Computed values

Crystal  Space group  System  expt.  Method  Remark  Result
CaC2-type lutetium dicarbide  I4/mmm  -  -  vdW-DF3-opt2  -  atomic volume 12.6 Å³ per atom
bcc barium  -  -  volume = 63.44 Å³/atom (300 K, diffraction)  r2SCAN meta-GGA  -  atomic volume 65.2 Å³ per atom
zirconium triiodide  Pmmn  -  -  revTPSS  it relaxed far from the starting structure  computed minimum direct band gap 0.27 eV
potassium magnesium carbonate  R-3m  -  -  revPBE+D3  -  shear modulus (isotropic average) 25.7 GPa; polycrystalline elastic modulus E 66.8 GPa; orientation-averaged Poisson's ratio 0.299; elastic modulus C11 160 GPa; elastic modulus C12 49.8 GPa; elastic modulus C13 24.2 GPa
SrIn2As2  P63/mmc  -  a = 4.215, c = 18.067 Å (hexagonal)  B3LYP  -  cell length a 4.330 Å; c 18.444 Å
forsterite (magnesium orthosilicate)  -  -  a = 10.201, b = 5.984, c = 4.755 Å (diffraction, on the paper's own axes)  LAK  -  cell length a 10.183 Å; b lattice parameter 5.974 Å; c 4.750 Å
potassium lutetium tungstate  C2/c  -  -  PBE+U  -  highest vibrational frequency at Γ including longitudinal-transverse optical splitting 904 cm-1
δ-AuSn  P63/mmc  -  formation enthalpy = -30.5 kJ/mol (at 273 K, by metal solution calorimetry)  HSE06, corrected for spin-orbit coupling  -  E_form -0.14 eV/atom
alpha-TiPt  -  -  -  PBE+D3  -  total magnetic moment per atom 0.00 μB/atom
uranium trisilicide  Pm-3m  -  -  vdW-DF3-opt2  -  spin contribution to the U magnetic moment 0.00 Bohr magnetons
eta-AuSn4  Ccce  -  AuSn4 (Aea2): formation enthalpy = -39.5 kJ/mol (solution calorimetry)  BEEF-vdW, with its ensemble's spread  -  E_form -0.03 eV/atom
β-MnS  F-43m  -  -  PBE+U  in its own antiferromagnetic order  total magnetic moment per atom 0.00 μB/atom
B2 YIr  Pm-3m  -  -  DFT-LDA  -  spin contribution to the Ir magnetic moment 0.00 Bohr magnetons
tungsten oxytetrachloride  I4  -  volume = 23.94 Å³/atom (diffraction)  r2SCANh  -  atomic volume 25.4 Å³ per atom
CsNbB2O6  Pmn21  -  -  HSE06 hybrid DFT  -  computed minimum direct band gap 5.36 eV
antifluorite Mg2Ge  Fm-3m  on the r2SCAN structure  smallest direct gap = 1.64 eV  G0W0@r2SCAN  -  computed minimum direct band gap 1.92 eV
PrScO3  Pnma  -  band gap = 4.74 eV  B3LYP  4f levels left out  computed band gap E_g 6.30 eV
EuIn2As2  P63/mmc  -  EuIn2As2 (P63/mmc): band gap = 0.1 eV (doped, infrared interband onset)  HSE06+D3  -  computed minimum direct band gap 0.06 eV
tiemannite (mercury selenide)  -  -  volume = 28.07 Å³/atom (diffraction)  rVV10  -  atomic volume 31.1 Å³ per atom
B2 YMg  Pm-3m  -  a = 3.81 Å (diffraction)  r2SCAN+D3  -  cell length a 3.789 Å
iseite (Mn2Mo3O8)  -  -  -  B3LYP  -  computed band gap E_g 2.87 eV
A15 V3Sn  Pm-3n  -  formation enthalpy = -66.9 kJ/mol (cubic, 298 K)  HSE06 hybrid DFT  -  E_form -0.44 eV/atom
NaCl-type terbium nitride  -  -  -  HSE06+D3  4f levels left out  computed band gap E_g 0.71 eV
vacancy-ordered double perovskite cesium tellurium iodide  -  on the r2SCAN+rVV10 structure  optical gap = 1.59 eV (UV-vis reflectance)  G0W0 and the Bethe-Salpeter equation, for the lowest exciton, which may be dark or indirect  estimated for the indirect exciton, with the direct one at 2.47 eV  computed optical band gap 1.95 eV